Simulation summary

rev-vdW-DF2 run on NbW2MoS8 in P3m1, under 4 GPa finished: a = 3.171 Å, unit cell dimension c = 23.53 Å, mass per unit volume = 6.588 g/cm^3, average distance from each atom to its closest neighbor = 2.415 Å
r2SCAN meta-GGA run on TiV2NbO8 in Cmmm, +2.4% isotropic strain within the (100) plane finished: a = 6.471 Å, b-axis lattice constant = 6.705 Å, unit cell dimension c = 6.061 Å, mass per unit volume = 4.681 g/cm^3, average distance from each atom to its closest neighbor = 1.971 Å, shortest Ti–neighbor distance in the first coordination shell = 1.950 Å
DFT (PBEsol) run on GeSnO4 in Cmmm, uniaxially strained by +3% along [010] finished: a = 6.477 Å, b-axis lattice constant = 6.759 Å, unit cell dimension c = 3.034 Å, mass per unit volume = 6.384 g/cm^3, average distance from each atom to its closest neighbor = 1.937 Å, shortest Sn–neighbor distance in the first coordination shell = 2.026 Å
DFT (PBEsol) run on SnGeSi3 in Cm finished: a = 13.33 Å, b-axis lattice constant = 4.034 Å, unit cell dimension c = 9.875 Å, mass per unit volume = 3.953 g/cm^3, average distance from each atom to its closest neighbor = 2.418 Å, conventional-cell β = 119.3 degrees
DFT (PBE) run on FePtNi6 in Pmm2, -1.5% isotropic strain within the (001) plane finished: a = 4.078 Å, b-axis lattice constant = 5.040 Å, unit cell dimension c = 4.476 Å, mass per unit volume = 10.88 g/cm^3, average distance from each atom to its closest neighbor = 2.488 Å, shortest Pt–neighbor distance in the first coordination shell = 2.520 Å
DFT (PBEsol) run on InHgH2O2 in C2 (remark: doubtful) finished: a = 8.395 Å
DFT (PBE) run on SrCeCuO4 in I4mm, under 10 GPa finished: a = 3.688 Å, unit cell dimension c = 12.75 Å, mass per unit volume = 6.801 g/cm^3, average distance from each atom to its closest neighbor = 2.057 Å, shortest O–neighbor distance in the first coordination shell = 1.852 Å, longest O bond length in the first coordination shell = 2.349 Å
rVV10 run on CaCdPF in P4/nmm finished: a = 4.141 Å, unit cell dimension c = 8.774 Å, mass per unit volume = 4.470 g/cm^3, average distance from each atom to its closest neighbor = 2.555 Å
PBE+D3(BJ) run on In2SbBi in P4mm finished: a = 4.871 Å, unit cell dimension c = 4.805 Å, mass per unit volume = 8.160 g/cm^3, average distance from each atom to its closest neighbor = 3.073 Å
PBE+D3(BJ) run on MoReS2Se2 in P-6m2 finished: a = 3.258 Å, unit cell dimension c = 12.17 Å, mass per unit volume = 7.487 g/cm^3, average distance from each atom to its closest neighbor = 2.457 Å
r2SCAN meta-GGA run on hydrophilite (calcium dichloride) finished: a = 6.249 Å, b-axis lattice constant = 6.489 Å, unit cell dimension c = 4.155 Å, mass per unit volume = 2.188 g/cm^3, average distance from each atom to its closest neighbor = 2.743 Å [expt.: a = 6.261, b = 6.429, c = 4.167 Å (298 K, X-ray powder diffraction, on the paper's own axes), density 2.15 g/cm³ (hydrophilite)]
PBE+D3(BJ) run on Bi8Te9 in R-3m finished: a = 4.411 Å, unit cell dimension c = 102.0 Å, mass per unit volume = 8.171 g/cm^3, average distance from each atom to its closest neighbor = 3.102 Å, shortest Bi–neighbor distance in the first coordination shell = 3.056 Å, longest Bi bond length in the first coordination shell = 3.251 Å [expt.: a = 4.41, c = 103 Å]
DFT (PBEsol) run on 21R-SiC in R3m, +4.5% uniaxial strain along [0001] finished: a = 3.070 Å, unit cell dimension c = 55.27 Å, mass per unit volume = 3.098 g/cm^3, average distance from each atom to its closest neighbor = 1.897 Å, shortest Si–neighbor distance in the first coordination shell = 1.896 Å, longest Si bond length in the first coordination shell = 1.962 Å [expt.: unstrained SiC (21R, R3m): a = 3.08, c = 52.89 Å; unstrained SiC (2H wurtzite, P63mc): density 3.2 g/cm³ (single crystal, X-ray density, X-ray diffraction)]
PBE+U run on Sr3Cr2Ge4O14 in P1 finished: a = 4.922 Å, b-axis lattice constant = 8.532 Å, unit cell dimension c = 8.630 Å
rev-vdW-DF2 run on Sn6S in P-31c finished: a = 6.271 Å, unit cell dimension c = 10.83 Å, mass per unit volume = 6.704 g/cm^3, average distance from each atom to its closest neighbor = 2.859 Å, shortest S–neighbor distance in the first coordination shell = 2.859 Å, longest S bond length in the first coordination shell = 2.859 Å
DFT (PBE) run on IrV3O6 in R3m, -1.5% isotropic strain within the (0001) plane finished: a = 5.986 Å, unit cell dimension c = 20.40 Å, mass per unit volume = 3.471 g/cm^3, average distance from each atom to its closest neighbor = 1.753 Å, shortest O–neighbor distance in the first coordination shell = 1.698 Å, longest O bond length in the first coordination shell = 1.819 Å